Simulation summary

Task: estimate the r²SCAN result for PbZnTe₂ (space group P3m1, trigonal) (remark: doubtful: it includes the strain energy of another functional's geometry).
Answer: formation energy from the elements -0.39 eV/atom

Task: estimate the r²SCAN result for NbSiC₂ (space group P6₃mc, hexagonal).
Answer: bulk modulus 201 GPa

Task: estimate the WC result for GaAlPSb (space group P3m1, trigonal) (+3.38% [11̄00]/[0001] shear strain).
Answer: E(ε) − E(0) 2.389 meV per atom and shear stress component 0.920 GPa

Task: estimate the GGA-PBE result for VTaNbC₃ (space group P3m1, trigonal) (remark: doubtful: it includes the strain energy of another functional's geometry).
Answer: formation energy from the elements -0.56 eV/atom

Task: estimate the SevenNet-0 (machine-learned potential) result for MgAlCH (space group P4/mmm, tetragonal) (-0.75% uniaxial deformation along [110]) (remark: doubtful: it relaxed to a cell whose proportions differ from the given one's by over 8%).
Answer: lowest zone-center optical phonon frequency (negative if imaginary) 181.7 cm-1

Task: estimate the r²SCAN result for Ti₂Ru₃RhAl₂ (space group P4/mmm, tetragonal) (-1% biaxial strain parallel to (001)).
Answer: calculated band gap 0.00 eV

Q: What does PET-MAD-S 1.6 (machine-learned potential) give for Li₉Ge₄ (space group P6₃/mmc, hexagonal) (-2.4% uniaxial deformation along [0001])?
A: The E(ε) − E(0) is 3.380 meV per atom and the σ (uniaxial, tension positive) is -2.993 GPa.

Task: estimate the SevenNet-0+D3(BJ) (machine-learned potential) result for Mo₂Se₃Te (space group P3m1, trigonal) (+1% uniaxial deformation along [112̄0]).
Answer: E(ε) − E(0) 0.565 meV per atom and σ (uniaxial, tension positive) 0.856 GPa

Task: estimate the PET-MAD-S 1.6 (machine-learned potential) result for AlH₂F (space group P4/mmm, tetragonal) (remark: without LO-TO splitting).
Answer: highest Γ-point phonon frequency 1876 cm-1

Q: What does r²SCAN give for Sc₄InN₅ (space group I4/m, tetragonal)?
A: The formation energy from the elements is -1.74 eV/atom.

Task: estimate the GGA-PBE result for CaMnSnO₄ (space group Imma, orthorhombic) (+1% uniaxial deformation along [100]).
Answer: net spin moment 0.71 Bohr magnetons per atom

Task: estimate the GGA-PBE result for LaYAl2O6 (space group R32).
Answer: effective mass of electrons 1.31 m₀

Task: estimate the DFT-LDA result for Ni (space group Fd3̄m, cubic) (under 4.5 GPa).
Answer: near-Fermi-level density of states (DOS, window half-width ≈ 0.2 eV) 2.029 states/eV per atom, spin polarisation in the vicinity of the Fermi level -58.79 %, maximum atom-resolved spin moment 0.463 Bohr magnetons and H − H_hcp 274.4 meV per atom
Measurements on Ni (Fm-3m) at ambient pressure find an ordered moment of 0.6 μB (for Ni, reduced to saturation at 0 K).

Task: estimate the GW (G0W0@LDA) result for lonsdaleite (C).
Answer: calculated band gap 4.76 eV
Measurements on C (diamond, Fd-3m) find a band gap of 5.47 eV (undoped).

Q: What does GGA-PBE give for SrPdZnGe2 (space group I-4m2) (+1.5% uniaxial strain along [100])?
A: The σ (uniaxial, tension positive) is 1.423 GPa.

Task: estimate the GGA-PBEsol result for SnSi5 (space group I-4m2) (-2.4% uniaxial strain along [100]).
Answer: volume 21.8 Å³ per atom

Task: estimate the LAK result for Zn₂SnO₄ (space group Pbam, orthorhombic) (under biaxial strain of +1% in the (001) plane, other dimensions fixed).
Answer: calculated band gap 2.11 eV

Q: What does DFT-LDA give for CuMgS₂ (space group P4̄m2, tetragonal)?
A: The lowest zone-center optical phonon frequency (negative if imaginary) is 89.06 cm-1.

Task: estimate the PBE+D3(BJ) result for MgZnSi₂N₄ (space group P2₁, monoclinic).
Answer: effective mass of electrons 0.35 m₀

Q: What does PBE+D3(BJ) give for W₂Mo₂S₅Te₃ (space group Cm, monoclinic) (-1.5% biaxial strain parallel to (010)) (remark: doubtful)?
A: The effective mass of electrons is 0.59 m₀.

Q: What does DFT-LDA give for NiAs-type MoN (space group P63/mmc)?
A: The volume is 9.7 Å³ per atom.
In the lab, MoN (P63mc) shows a volume of 10.01 Å³/atom (diffraction).

Q: What does GGA-PBEsol give for MgFeTe2 (space group P3m1)?
A: The crystallographic density D_x is 4.705 g/cm³, the mean nearest-neighbour (NN) spacing is 2.650 angstrom, the lattice constant a is 4.387 angstrom, the c-axis length is 21.30 angstrom and the mean Fe-site bond distance (CN = 4) is 2.607 angstrom.

Task: estimate the GGA-PBE result for PtHg2 (space group Fm-3m).
Answer: near-Fermi-level density of states (DOS, window half-width ≈ 0.2 eV) 0.342 states/eV per atom, average v_F 10.34 10⁵ m/s, isotropic shear modulus μ (Hill approximation) 12.17 GPa, VRH Young's modulus 34.78 GPa, c11 96.95 GPa and c12 73.42 GPa

Q: What does PET-MAD-S 1.6 (machine-learned potential) give for Ag₂CuSn (space group Pm, monoclinic)?
A: The formation energy from the elements is 0.09 eV/atom.